How well do first-principles methods describe ZnFe2O4 (Fd-3m)?

Volume. Calculations give 9.37 Å³/atom with PBEsol. Measurements give 10.74 Å³/atom (diffraction).

Formation energy. Calculations give -1.339 eV/atom with PBEsol. Experiment gives -281.7 kcal/mol, or -1.745 eV/atom (formation enthalpy, 298 K).

Band gap. Calculations give 0.00 eV with PBEsol. Measurements give 1.92 eV (spinel), 1.9 eV (approximate value), 1.88 eV and 1.96 eV.

Density. Calculations give 6.1 g/cm³ with PBEsol. Measurements give 5.33 g/cm³ (spinel, X-ray density).